Computed values

With RPBE, we obtain for the (110) surface plane of ordered CdS₀.₅Se₀.₅ (P4/mmm, No. 123) (5.5 Å thick film) an ionization potential of 5.14 eV.
With rev-vdW-DF2, we obtain for an isolated sheet of alpha-tin selenide (Pnma, No. 62) (2-layer-thick film) an electron affinity (EA) of 3.73 eV. Measurements on SnSe (orthorhombic (GeS-type, Pnma)) find an electron affinity of 4.03 eV ((100) face, photoemission plus optical absorption).
With DFT-PBE, we obtain for L10 titanium aluminide a cell parameter a of 2.826 Å, a c of 4.064 Å, a density ρ of 3.829 g/cm3, a mean nearest-neighbour (NN) spacing of 2.826 Å and a shortest interatomic distance of 2.826 Å. When TiAl (tetragonal P4/mmm) is measured, a = 2.826, c = 4.074 Å (phase in multiphase Dy-doped Ti-Al alloy, XRD Rietveld refinement). When TiAl (γ, L1_0, P4/mmm) is measured, the density is 3.837 g/cm³.
With r²SCAN+rVV10, we obtain for an isolated sheet of GaScO₃ (P3m1, No. 156) (1 monolayer) (remark: doubtful) an electron affinity (EA) of 4.42 eV.
With DFT-PBE, we obtain for a nickel dopant on a copper site (Ni_Cu) in WMoCuAl₅ (P4/mmm, No. 123) (1 in every 4 substituted) a cell parameter a of 3.782 Å, a c of 8.247 Å, an average nearest-neighbor distance at the 12-coordinate dopant site of 2.697 Å and a ΔV/V (per-atom volumes) of -0.278 %.
Calculations on the (001) surface plane of MgTiO₃ (magnesium titanate) (C2/m, No. 12) (6.4 Å thick film) with DFT-r2SCAN yield an electron affinity (EA) of 3.57 eV.
Calculations on the (11-20) surface of Zn3SeTe2 (P3m1) (6.4 Å film) with DFT-r2SCAN yield an ionization potential of 5.62 eV.
With PW91, we obtain for the (001) surface plane of C11b niobium disilicide (8.2 Å thick film) a WF of 4.23 eV. Measurements on NbSi2 (P6222) find a work function of 4.18 eV (298 K).
Calculations on a (110) slab of Mg₂Si (magnesium silicide) (≈11-Å-thick layer) with SCAN yield an ionization potential of 4.09 eV.
Calculations on a neutral selenium self-interstitial (Seᵢ) in Sn₃SSeTe (P3m1, No. 156) (24-atom cell, μ_i = μ_i(pure element)) with DFT (LDA) (remark: doubtful: it includes the strain energy of another functional's geometry) yield a formation energy E_f of 1.17 eV.
Calculations on Ga₂Al₄SbPAs₄ (C222, No. 21) with DFT-PBE yield a density ρ of 4.010 g/cm3, a mean nearest-neighbour (NN) spacing of 2.469 Å, a cell parameter a of 5.786 Å, a b-axis length of 17.31 Å, a c of 5.786 Å and an average distance d_avg from P to the 4 nearest atoms of 2.411 Å.
With PBE0@PBE, we obtain for the (001) surface plane of monoclinic zirconia (P2₁/c, No. 14) (5.2 Å thick film) an ionization potential of 8.69 eV.
With HSE06@PBE, we obtain for LiBiSeTe (Pmn21) a calculated minimum vertical band gap of 1.532 eV.
Calculations on HgSbAsO6 (P312) with DFT-r2SCAN yield a CBM effective mass of 0.21 m₀.
Calculations on an isolated sheet of α-germanium selenide (2-layer-thick film) with HSE06@PBE yield an electron affinity (EA) of 3.43 eV. In experiments on GeSe (Pnma), the electron affinity is 4.27 eV (ionisation energy less the band gap).
With HSEsol, we obtain for ordered Mg₀.₅Zn₀.₅O (P3m1, No. 156) a calculated widest DOS gap near the Fermi level E_F of 3.232 eV and a calculated HOMO-LUMO energy gap ΔE_HL of 3.232 eV. As measured, Mg0.5Zn0.5O (alloy) has a band gap of 4.5 eV (film, metastable solid solution).
Calculations on YTaMo₃W (R3m, No. 160) with DFT-PBE yield a density of states within about 0.4 eV of the Fermi energy of 0.592 states/eV per atom and an alloy formation enthalpy from the F-43m parent compounds YTaW₄ and YTaMo₄ of 2.728 meV/atom.
With DFT-HSE06, we obtain for As substituting for Se (6-fold site) in a sheet of Sb4SSe2Te3 (1 in 4) a calculated widest DOS gap near the Fermi level E_F of 0.548 eV and a calculated HOMO-LUMO energy gap ΔE_HL of 0.000 eV.
Calculations on HfVO4 (P21) with PET-OMat-S+D3(BJ) (machine-learned potential) (remark: without LO-TO splitting) yield a highest Γ-point phonon frequency of 749 cm-1.
Calculations on PtCuAl₄ (R-3m, No. 166) with DFT-PBEsol yield a density of states within about 0.2 eV of the Fermi energy of 0.345 states/eV per atom.
With DFT-PBE, we obtain for C substituting for N in rock-salt HfN (Fm-3m) (1 in 16) (remark: doubtful: it includes the strain energy of another functional's geometry) a substitution energy E_sub of 1.29 eV.
With DFT-PBEsol, we obtain for LuS (lutetium monosulfide) (P6₃/mmc, No. 194) a ΔE_f of -1.87 eV/atom. In experiments on LuS (Fm-3m), the formation enthalpy is -416.6 kJ/mol (powder, 298 K, Knudsen effusion mass spectrometry with Gibbs-Duhem integration).
Calculations on the (11-20) surface plane of wurtzite cadmium telluride (11.7 Å thick film) with DFT-PBE yield a mean nearest-neighbour (NN) spacing of 2.823 Å, a film thickness measured between the outermost atomic centers of 9.730 Å and a shortest interatomic distance of 2.785 Å.
Calculations on the (11-20) surface plane of Al₂CO (aluminum monoxycarbide) (P-6m2, No. 187) (8.6 Å thick film) with DFT-r2SCAN yield a mean nearest-neighbour (NN) spacing of 1.927 Å, a film thickness measured between the outermost atomic centers of 7.136 Å and a shortest interatomic distance of 1.875 Å.